DFT results

compound; space group; case; experimental value; method; theoretical smallest direct gap [eV]
fluorite-type lead fluoride; -; -; band gap 5.84 eV (298 K, reflectance); DFT-PBE; 4.561
delafossite silver aluminate; R-3m, no. 166; -; -; DFT-PBEsol; 2.829
LaSi₂TaO₈ (100); I-4m2, no. 119; 6.9 Å thick; -; DFT-PBE; 3.244
rhombohedral germanium selenide; -; free-standing 2D crystal, N = 2 layers; GeSe (Pnma): smallest direct gap 1.52 eV (nanostructure, 4 layers, diffuse reflectance); DFT-r2SCAN; 1.794